Computed values

| crystal | symmetry | theory | remark | theoretical bandgap [eV] | measured |
|---|---|---|---|---|---|
| PtGaIrSiS2 | P21 | HSE06 | - | 1.63 | - |
| orthorhombic KAl3GeAs2 | Ama2 | HSE06 | - | 0.59 | - |
| Nb6InAs | F4132 | r2SCAN+rVV10 | - | 0.00 | - |
| tetragonal Tl2CdSnS4 | I-42m | HSE06 | - | 1.54 | - |
| Hg2O | P3121 | HSE06 | - | 0.93 | - |
| Mo2TcC | R-3m | r2SCAN | - | 0.00 | - |
| SrThP2 | I41/amd | r2SCAN+rVV10 | - | 0.46 | - |
| monoclinic CuAl2Si2As5 | C2 | HSE06 | - | 0.98 | - |
| orthorhombic Li3MgHf12N16 | Amm2 | r2SCAN | - | 0.00 | - |
| tetragonal Li2Lu2Y4N7 | I4/mmm | r2SCAN | - | 0.00 | - |
| orthorhombic BaSr2PbTe4 | Pmmm | HSE06 | - | 2.21 | - |
| Mg4RhPt6Si6 | Im-3m | r2SCAN | - | 0.00 | - |
| orthorhombic Gd2W3O12 | Pbcn | r2SCAN | - | 5.10 | - |
| MgZn4InAlO8 | Pm | HSE06 | - | 2.94 | - |
| calcite-type InBO3 | - | r2SCAN | - | 3.58 | band gap 5.4 eV (powder) |
| monoclinic ZrTeSe2 | P2_1/c | HSE06 | - | 1.08 | - |
| trigonal Zn2NOF5 | P31m | HSE06+D3 | - | 3.37 | - |
| monoclinic Ca2CrRe2O12 | P2_1 | DD-r2SCANH with spin-orbit coupling | - | 5.66 | - |
| orthorhombic ordered SnAs1.5P0.5 | Pbam | HSE06 | - | 1.07 | - |
| tetragonal BaSrAuSb | P4/nmm | r2SCANh | - | 1.18 | - |
| orthorhombic Cd2TaN3 | Cmc2_1 | G0W0 with spin-orbit coupling | - | 2.19 | - |
| rhombohedral Li3Pd2CuH9 | R-3m | r2SCAN | - | 0.00 | - |
| TlBiTeSe | R3m | HSE06+D3 | - | 0.51 | - |
| monoclinic Ho3Tm2S6 | C2/m | r2SCAN | 4f levels left out | 0.00 | - |